r2SCAN run on Ba2OTe (P4/nmm) finished: calculated bandgap energy = 2.20 eV; vs experimental value: band gap = 2.93 eV (single crystal, optical absorption edge)